Computed values

Sn2Si3C2Ge3 (space group Cm) by DFT (LDA) -> density of states within about 0.4 eV of the Fermi level 0.182 states/eV per atom
monoclinic silicon(IV) oxide (SiO2) (space group Cc, monoclinic) by DFT (r2SCAN) -> energy of formation -3.1 eV/atom; vs lab value: formation enthalpy = -907.4 kJ/mol, or -3.135 eV/atom (298.15 K, assessed thermochemical data)
orthorhombic Fe3Ni (space group Cmmm, orthorhombic), (010)-oriented surface, 5.8 Å film by WC -> net moment 2.2 μB/atom
monoclinic Au4N3F3 (space group C2, monoclinic), (100)-oriented surface, 9.0 Å film by DFT (r2SCAN) -> electron affinity 5.8 eV
orthorhombic TiVO4 (space group Cmmm, orthorhombic), (100)-oriented surface, 6.5 Å film by AM05 -> net moment 0.2 μB/atom
tetragonal LaNi2Ge2 (space group I4/mmm, tetragonal) by DFT (LDA) -> energy of formation -0.7 eV/atom
rhombohedral ordered AlSe0.5S0.5 (space group R3m, rhombohedral) by SevenNet-0+D3(BJ) (machine-learned potential) -> volume 23 Å³/atom
cubic palladium diselenide by DFT (PBEsol) -> density of states within about 0.4 eV of the Fermi level 0.555 states/eV per atom
monoclinic ordered PbS0.5Te0.5 (space group C2/m, monoclinic) by PET-OMAD-S (machine-learned potential) -> volume 29 Å³/atom
tetragonal NaLiAsPN4 (space group I-4, tetragonal), (100)-oriented surface, 7.4 Å film by DFT (PBEsol) -> work function 5.9 eV
Hf4Se3STe4, ultrathin sheet by AM05 (remark: doubtful: it includes the strain energy of another functional's geometry) -> energy of formation -1.1 eV/atom
B33 ZrNi (space group Cmcm, orthorhombic), (001)-oriented surface, 4.1 Å film by DFT (PBE) -> surface energy 1.8 J/m2
Li2NbBiO6 (space group R-3), (11-20) surface, 5.3 Å film by DFT (LDA) -> electron affinity 6.0 eV
vacancy-ordered double perovskite Cs2SnCl6 (space group Fm-3m), (111) surface, 17.9 Å film by PBE+D3 -> ionization energy 6.7 eV
scandium(III) nitride (ScN), (001)-cut slab, about 11 Å thick by hybrid DFT (HSE06) -> calculated smallest direct gap 1.024 eV
rhombohedral divanadium trioxide, (0001)-oriented surface, 4.7 Å film by DFT (PBEsol) -> density of states within about 0.2 eV of the Fermi level 0.733 states/eV per atom, spin polarisation near the Fermi level 63.04 %
hexagonal ordered Ge0.25Si0.75 (space group P-6m2, hexagonal), phosphorus substitutional on silicon (site 3 of 3), 16.7% P by DFT (PBEsol) (remark: doubtful) -> net spin moment of the cell 0.122 μB, largest spin moment on one atom 0.018 μB
monoclinic HfTiNb2O8 (space group Cm, monoclinic) by PBE+rVV10L (remark: doubtful) -> density of states within about 0.4 eV of the Fermi level 0.206 states/eV per atom
MgZnO2 (space group R-3m), (11-20) surface, 9.0 Å film by DFT (PBEsol) -> mean distance to the nearest neighbour 2.039 Å, distance between the film's outermost nuclei 7.441 Å, shortest distance between two atoms 1.997 Å
trigonal HfSn3Se8 (space group P-3m1, trigonal) by PBE+D3(BJ) -> shear modulus (Hill average) 18.68 GPa, Young's modulus (Hill average) 47.40 GPa, elastic constant C11 96.11 GPa, elastic constant C12 30.36 GPa, elastic constant C13 17.27 GPa, elastic constant C33 32.75 GPa
monoclinic MgPb4SnSe6 (space group P2/m, monoclinic) by GLLB-SC -> calculated band gap 0.6 eV
TaTe2 (space group P63mc) by DFT (LDA) -> density of states within about 0.4 eV of the Fermi level 0.690 states/eV per atom
HfSiC2 (space group P3m1), La substituting for Hf (site 3 of 3), 1 in 12 by DFT (PBE) -> net spin moment of the cell 1 μB, largest spin moment on one atom 0.204 μB
Bi3Se4, chlorine substitutional on selenium (3-fold site) in a sheet, 1 in 16 by DFT (PBE) -> density of states within about 0.4 eV of the Fermi level 0.371 states/eV per atom
orthorhombic TaWMo2S8 (space group Pmm2, orthorhombic), neutral molybdenum on the sulfur site (next to 2 Mo and 1 W), 24-atom cell by rVV10 -> density of states within about 0.4 eV of the Fermi level 0.310 states/eV per atom
rhombohedral YSc4N5 (space group R-3m, rhombohedral), neutral nitrogen interstitial, 30-atom cell, from the pure elements by PET-OMat-S (machine-learned potential) -> defect formation energy 3.0 eV
Ti2GeO6 (space group C2) by DFT (PBE) (remark: doubtful) -> mean electron mass 1.79 m_e
monoclinic Mg3PAs (space group Pm, monoclinic), silver substitutional on magnesium (site 2 of 3), 1 in 18 by PET-MAD-S 1.6 (machine-learned potential) -> substitution energy 1.7 eV
Fe5ZnO8 (space group F-43m), neutral Fe vacancy (4-fold site), 28-atom cell by DFT (PBEsol) -> mean outward shift of the defect site's first shell of neighbours 0.305 Å, largest shift of a host atom 0.321 Å
tetragonal Ba2Ca2Hf3TiO12 (space group P-4, tetragonal) by DFT (LDA) -> energy of formation -3.7 eV/atom
monoclinic TaWMoS6 (space group Cm, monoclinic), ultrathin sheet, 2 layers by r²SCAN+rVV10 -> work function 6.0 eV
tetragonal Co2HfSi2 (space group I4/mmm, tetragonal), (100)-oriented surface, 3.7 Å film by DFT (PBE) (remark: doubtful: it includes the strain energy of another functional's geometry) -> surface energy 2.3 J/m2